First-principles data

Task: estimate the r2SCAN result for cubic LaAu$_7$O$_{12}$ (space group No. 204) (on the lattice of LaCu7O12).
Answer: calculated band gap 0.00 eV

Experimentally, unstrained CuAlS2 (chalcopyrite, I-42d) has a band gap of 3.5 eV (298 K).
Task: estimate the PBEsol result for chalcopyrite CuAlS2 (space group I-42d) (-1% biaxial strain in the (110) plane).
Answer: calculated band gap 1.82 eV

Q: What does HSE06 give for HfZrSbAs (space group P63mc)?
A: The calculated band gap is 0.00 eV.

Task: estimate the PBEsol+DMFT result for tetragonal PdNi$_2$Zn (space group No. 123) (on the lattice of PdNi2Al).
Answer: calculated band gap 0.00 eV

In the lab, unstrained CuGaO2 (Pna21) shows a band gap of 1.47 eV (powder, diffuse reflectance absorption edge).
Task: estimate the LDA result for wurtzite-derived beta-copper gallium oxide (-0.8% uniaxial strain along [001]) (remark: doubtful: the gap is so narrow that the bands may be crossed or inverted).
Answer: calculated band gap 0.14 eV

Task: estimate the HSE06 result for tetragonal Sr$_3$Si$_2$O$_7$ (space group No. 139).
Answer: calculated band gap 5.55 eV

As measured, unstrained ReO3 (Pm-3m) has a band gap of 0 eV (metallic, no gap).
Task: estimate the PBEsol+SOC result for hexagonal rhenium trioxide (space group No. 191) (on the lattice of WO3).
Answer: calculated band gap 0.00 eV

Task: estimate the LDA result for orthorhombic Sr$_3$Zn$_6$Ga$_3$PbGe$_2$ (space group No. 42).
Answer: calculated band gap 0.00 eV

Q: What does PBEsol give for monoclinic ordered Sn$_{1.5}$Si$_{1.5}$N$_4$ (space group No. 5)?
A: The calculated band gap is 1.23 eV.

Task: estimate the evGW@r2SCAN result for trigonal Al$_6$P$_3$AsSb$_2$ (space group No. 156).
Answer: calculated band gap 1.17 eV

Task: estimate the HSE12 result for trigonal W$_3$MoSe$_2$Te$_6$ (space group No. 156).
Answer: calculated band gap 0.73 eV

Q: What does B3PW91 give for Cu2MgGeSe4 (space group I-4)?
A: The calculated band gap is 1.68 eV.

Task: estimate the PBEsol result for tetragonal Pt$_5$Ni$_2$ (space group No. 139).
Answer: calculated band gap 0.00 eV

Task: estimate the PBEsol result for tetragonal TaWNb$_2$Si$_4$P$_4$ (space group No. 107).
Answer: calculated band gap 0.00 eV

Task: estimate the HSE06+D3 result for monoclinic W$_2$TiS$_5$Te (space group No. 8) (-0.5% biaxial strain in the (001) plane).
Answer: calculated band gap 0.77 eV

Q: What does HSE06 give for trigonal InAl$_5$P$_2$As$_4$ (space group No. 156) (-1% biaxial strain in the (0001) plane)?
A: The calculated band gap is 1.26 eV.